crystal & space group & case & method & remark & result & lab value \\
\hline
rhombohedral octalithium plumbate & R$\bar{3}$ & +6.75% [1$\bar{1}$00]/[0001] shear strain & GLLB-SC & - & CBM effective mass 0.86 m₀ & - \\
InGa2P3 & P3m1 & - & PBEsol & - & heat of formation -0.30 eV/atom & - \\
Cs2AgBiBr6 & Fm-3m & - & PBEsol & - & static dielectric constant ε$_0$ 15.0 & - \\
aluminium arsenide & - & - & PBE & - & cell volume per atom 23.6 Å3/atom & volume = 22.67 Å³/atom (diffraction) \\
monoclinic SiSn & Cm & - & PBEsol & - & minimum pair distance r$_{min}$ around Sn sites 2.590 Å & - \\
2H-SiC & P63mc & -1.2% biaxial strain in the (10-10) plane & AM05 & - & direction-averaged hole mass m$_h$ (harmonic mean) 0.787 m₀; strain energy 5.224 meV atom⁻¹; mean biaxial stress (tension positive) -6.804 GPa & unstrained SiC (alpha, wurtzite, P63mc): hole mass = 1 m_e (300 K) \\
trigonal GaAlN$_2$ & P3m1 & - & r2SCAN & - & CBM effective mass 0.25 m₀ & - \\
trigonal HfMoCN & P3m1 & - & PBEsol & - & cell volume per atom 11.0 Å3/atom & - \\
tetragonal Pb$_2$BiTaO$_6$ & P4/mmm & at 6 GPa & PBE & - & unit-cell parameter a 4.206 Å; lattice constant c 8.443 Å; density ρ 10.01 g/cm^3; mean nearest-neighbor separation 2.221 Å; shortest center-to-vertex distance in the Bi coordination polyhedron 2.103 Å; maximum first-shell Bi–neighbour separation r$_{max}$ 2.291 Å & - \\
Re2S3Te & Pmn21 & - & rev-vdW-DF2 & - & near-Fermi-level density of states (DOS, window half-width ≈ 0.4 eV) 0.788 states/eV per atom & - \\
Cd5S3SeTe & Imm2 & - & MACE-MPA-0 (machine-learned potential) & - & incompressibility 44 GPa & - \\
Pb2TiHfO6 & P4/mmm & - & LDA & - & cell volume per atom 12.7 Å3/atom & - \\
monoclinic InGa$_2$AlAs$_4$ & Pm & uniaxial strain ∥ [010]: +2.4%, transverse dimensions constant & HSE06@PBE & - & computed band gap E$_g$ 1.04 eV & - \\
monoclinic B$_6$N$_5$P & Cm & +2.4% (001) biaxial strain & PBE & - & CBM effective mass 0.47 m₀ & - \\
Rb4CuNiF8 & I4/mcm & - & PBE+U & - & unit-cell parameter a 5.977 Å; lattice constant c 27.43 Å & - \\
orthorhombic IrPdNiSi$_6$ & Imm2 & - & optB88-vdW & - & near-Fermi-level density of states (DOS, window half-width ≈ 0.2 eV) 0.217 states/eV per atom & - \\
trigonal YGaN$_2$ & P3m1 & - & MACE-MPA-0 (machine-learned potential) & - & cell volume per atom 12.2 Å3/atom & - \\
orthorhombic HfSnO$_4$ & Cmmm & -2.25% (001) biaxial strain & PBEsol & without LO-TO splitting & highest phonon wavenumber at q = 0 (without LO–TO splitting) 802 1/cm & - \\
Pb2Hg2SeTe3 & Cm & +1.2% uniaxial strain along [010] & HSE06@PBE & - & computed direct band gap 1.148 eV & - \\
hexagonal TiNbAlC & P$\bar{6}$m2 & - & PET-OMAD-S (machine-learned potential) & - & G$_{VRH}$ 105.2 GPa; VRH Young's modulus 254.5 GPa; C11 280.8 GPa; C12 77.06 GPa; C13 81.90 GPa; C33 271.9 GPa & - \\
orthorhombic AlB$_7$N$_8$ & Imm2 & at 3 GPa & LDA & - & cell volume per atom 8.6 Å3/atom & - \\
In4GaP4As & Cm & +1% biaxial strain in the (001) plane & SevenNet-l3i5 (machine-learned potential) & - & strain energy 1.722 meV atom⁻¹; mean biaxial stress (tension positive) 1.054 GPa & - \\
cubic FeLi$_3$ & Pm$\bar{3}$m & - & PBEsol & - & net magnetization 0.61 μB/atom & - \\
tetragonal LaTiAl$_2$O$_6$ & P4/mmm & - & PBEsol & - & near-Fermi-level density of states (DOS, window half-width ≈ 0.2 eV) 0.247 states/eV per atom; spin polarization ratio near the Fermi energy 99.94 %; highest spin moment of any atom 0.942 Bohr magnetons & - \\
rock salt sodium fluoride & Fm$\bar{3}$m & +1% (001) biaxial strain & r2SCAN & - & density ρ 2.872 g/cm^3; mean nearest-neighbor separation 2.278 Å; shortest center-to-vertex distance in the Na coordination polyhedron 2.278 Å; maximum first-shell Na–neighbour separation r$_{max}$ 2.309 Å; lattice strain perpendicular to the (001) planes -0.348 % & unstrained NaF (NaCl structure, Fm-3m): density = 2.802 g/cm³ \\
rhombohedral scandium orthoaluminate & R3c & - & MACE-MPA-0+D3(BJ) (machine-learned potential) & - & G$_{VRH}$ 105.2 GPa; VRH Young's modulus 264.9 GPa; C11 378.4 GPa; C12 166.2 GPa; C13 95.04 GPa; C33 243.6 GPa & ScAlO3 (perovskite, Pnma): shear modulus = 140 GPa (isotropic aggregate) \\
monoclinic Co$_3$NiSi$_8$ & C2/m & -0.5% (001) biaxial strain & GFN1-xTB (tight binding) & - & strain energy 0.337 meV atom⁻¹; mean biaxial stress (tension positive) -0.773 GPa & - \\
hexagonal lutetium monosulfide & P6$_3$/mmc & - & revPBE & doubtful: it includes the strain energy of another functional's geometry & heat of formation -1.59 eV/atom & LuS (Fm-3m): formation enthalpy = -416.6 kJ/mol, or -2.159 eV/atom (powder, 298 K, Knudsen effusion mass spectrometry with Gibbs-Duhem integration) \\
3C-germanium carbide & - & (001)-plane biaxial strain: +2%, cell clamped out of plane & HSE06@PBE & - & computed direct band gap 4.035 eV & - \\
tetragonal Al$_2$AsP & P$\bar{4}$m2 & under uniaxial strain of +1.5% in the [001] direction & LDA & - & strain energy 1.184 meV atom⁻¹; axial stress under uniaxial loading (tensile positive) 1.247 GPa & - \\
CdHgTe2 & P-4m2 & +1% biaxial strain in the (100) plane & Stillinger-Weber (force field) & without LO-TO splitting & highest phonon wavenumber at q = 0 (without LO–TO splitting) 192 1/cm & - \\
Tl2HI & P4/mmm & at 1 GPa & PBEsol & - & unit-cell parameter a 3.718 Å; lattice constant c 7.555 Å; density ρ 8.533 g/cm^3; mean nearest-neighbor separation 3.153 Å; average distance from the Tl site to its 9 nearest neighbors 3.234 Å & - \\